Computed values

Bi1 Cs1 N1 (space group #12)
functional: DFT-PBEsol
mean atomic volume: 36.2 Å^3/atom

C2 Ge2 Si3 (space group #160)
functional: DFT-HSE06
average DOS within approximately ±0.4 eV of the Fermi level: 0.096 states/eV per atom

Ba2 La1 Nb1 O6 (space group #87), +1.6% strain along [100], no Poisson relaxation
functional: DFT-PBEsol
theoretical energy gap: 3.08 eV

Al2 Ge2 O7 (space group #12)
functional: DFT-HSE06
heat of formation: -2.26 eV per atom

At3 Ca4 P3 Sr2 (space group #12)
functional: DFT-PBEsol
remark: doubtful
CBM effective mass: 0.44 m0

MoP (space group P-6m2)
functional: DFT-HSE06
mean atomic volume: 14.1 Å^3/atom
measured: volume 14.35 Å³/atom (diffraction)

Al5 Ir1 Ti1 (space group #123)
functional: DFT (LDA)
theoretical energy gap: 0.00 eV

CsRbCa2Bi2 (space group P4mm)
functional: PET-MAD-S 1.6 (machine-learned potential)
Hill-averaged shear modulus G_H: 10.45 GPa
Hill-averaged Young's modulus: 25.62 GPa
elastic tensor component C11: 37.07 GPa
elastic tensor component C12: 2.25 GPa
elastic tensor component C13: 9.14 GPa
elastic tensor component C33: 25.22 GPa

Au2 Cu1 Sn1 (space group #160)
functional: HISS
mean atomic volume: 19.0 Å^3/atom

CsScO2 (space group P4/nmm)
functional: DFT-PBEsol
elastic tensor component C13: 36.09 GPa
elastic tensor component C33: 38.19 GPa
elastic tensor component C44: 23.30 GPa
Poisson's ratio (Voigt–Reuss–Hill average): 0.275
polycrystalline longitudinal sound velocity: 4.171 km s⁻¹
speed of sound (shear waves, polycrystal): 2.324 km s⁻¹

Ag2 Sr1 Te2 (space group #164)
functional: DFT (LDA)
hole effective mass m_h* harmonically averaged over directions: 0.169 m0

Al2 As1 Ga2 N3 (space group #35), in the Ga2Al2N3P lattice
functional: DFT-HSE06
theoretical energy gap: 0.28 eV

hexagonal C40 TiSi2
functional: rMS-RPBEl
theoretical energy gap: 0.00 eV
measured: TiSi2 (face-centred orthorhombic, Fddd): band gap 0 eV (a metal, no gap)

NaLi2AsBr6 (space group R-3)
functional: AM05
theoretical minimum direct energy gap: 3.171 eV

L12 Fe3Ga, +3% shear deformation between [001] and [110]
functional: DFT-HSE06
remark: without LO-TO splitting
ω_max(Γ): 300 cm⁻¹

Ag1 Al1 Ca1 Mg1 S4 (space group #82)
functional: DFT-PBEsol
mean atomic volume: 23.3 Å^3/atom